Simulation summary

r2SCAN meta-GGA gives Al2GeLa2 (021) (Cmcm, #63) (La termination above La and Al) a vacuum work function of 2.58 eV. r2SCAN meta-GGA predicts that Ga2GeSe (001) (I-42d, #122) (a half layer of Ga termination above GeSe, from the bulk band edges) has a VBM depth below vacuum of 4.86 eV. r²SCAN with HSE06 band edges gives Ti on Nb's site in Sr2GaNbO6 (I4/m) an acceptor level (0/−) above Ev of 0.89 eV and an acceptor level (0/−) below Ec of 4.06 eV. r²SCAN+rVV10 predicts that Ba5P4 (Cmce) has a volume of 32.3 A^3/atom. Experimentally, Ba5P4 (Pnma) has a volume of 32.10 Å³/atom (diffraction). r2SCAN meta-GGA predicts that the (101) surface of Cs2CuF6 (I4/mmm) (ending in Cs over 3 F) has a mean tensile surface stress (τ11 + τ22)/2 of 0.3 N/m. r2SCAN meta-GGA predicts that the complex formed by aluminum substituting for silicon and antisite carbon on the silicon sublattice (Al_Si–C_Si) in 4H-CSi (P63mc, #186) has a binding energy for Al_Si^- + C_Si^0 ⇌ (Al_Si–C_Si)^- (positive means attraction) of 0.00 eV. r²SCAN with HSE06 band edges gives a zinc vacancy (V_Zn) in BeS4Zn3 (I-42m, #121) (2a (0, 0, 0)) a double acceptor level (−/2−) above Ev of 1.42 eV and a double acceptor level (−/2−) below Ec of 2.58 eV. r2SCAN meta-GGA predicts that a disordered solid solution of Ba3Ta2.5Nb2.5O15 (P4/mbm, #127) has an average nearest-neighbor distance d(Ta–O) of 1.99 Å and an average nearest-neighbor distance d(Nb–O) of 2.00 Å.